In experiments on YPO4 (I41/amd), the highest zone-centre phonon is 1058 cm⁻¹ (Raman). Within r²SCAN+rVV10, tetragonal YPO4 (remark: without LO-TO splitting) is found to have an ω_max(Γ) of 1062 cm^-1.
In experiments on Lu2O3 (Ia-3), a = 10.391 Å. Lu2O3 (Ia-3) was studied in RPBE, where its length of lattice vector a equals 10.540 Å.
triclinic K2 Mo2 O7 (P-1, No. 2) was studied in PBE0, where its length of lattice vector a equals 7.031 Å, its cell length b equals 7.301 Å, its c-axis lattice parameter equals 7.650 Å, its unit-cell parameter α equals 81.43 °, its β equals 69.25 ° and its γ equals 86.09 °.
In experiments on Ni2MnIn (Fm-3m), the formation enthalpy is -97.99 kJ/mol (298 K, direct reaction calorimetry). Within PBE+D3, Heusler Ni2MnIn is found to have a ΔH_f of -0.09 eV atom⁻¹.
Experiment gives Mo2N (I41/amd) a formation enthalpy of -81.89 kJ/mol (powder, 298 K, combustion calorimetry). Within r²SCAN, tetragonal Mo2N is found to have a ΔH_f of -0.32 eV atom⁻¹.
Experimentally, Fe1 Gd1 O3 (Pnma) has a highest zone-centre phonon of 640.5 cm⁻¹ (powder, 80 K, Raman). Within GGA-PBE, orthorhombic Fe1 Gd1 O3 (Pnma, No. 62) (remark: without LO-TO splitting) is found to have an ω_max(Γ) of 542 cm^-1.
Measurements on BiOI (P4/nmm) find a smallest direct gap of 1.94 eV (298 K, optical absorption). Within HISS, matlockite-type BiOI (r2SCAN+rVV10 optimized structure) is found to have a calculated E_g (direct) of 2.98 eV.
As measured, YS (Fm-3m) has a longitudinal speed of sound of 5.794 km/s (single crystal, isotropic average of ultrasonic single-crystal elastic constants), a transverse speed of sound of 3.181 km/s (single crystal, isotropic average of ultrasonic single-crystal elastic constants) and a Debye temperature of 387 K (NaCl structure, from elastic constants, from measured elastic constants). Within BEEF-vdW, B1 YS is found to have a longitudinal sound velocity of 5.62 km/s, a shear wave velocity of 2.99 km/s and a Debye temperature of 336 K.
Experimentally, ZnSnAs2 (I-42d) has a volume of 25.04 Å³/atom (diffraction). Within r²SCAN+rVV10, chalcopyrite ZnSnAs2 is found to have a volume per atom of 25.0 Å³/atom.
Experimentally, SrSe (Fm-3m) has a zone-centre TO phonon of 141 cm⁻¹. Within revPBE+D3, rock-salt SrSe (Fm-3m) is found to have a ν_TO(Γ) of 141 cm^-1.
tetragonal Fe2 Ge3 (P-4c2, No. 116) was studied in r²SCAN0, where its net magnetization equals 0.01 μ_B/atom.
In experiments on LaNi5 (P6/mmm), a = 5.014 Å. CaCu5-type LaNi5 (P6/mmm) was studied in r²SCAN, where its length of lattice vector a equals 4.955 Å and its c-axis lattice parameter equals 3.940 Å.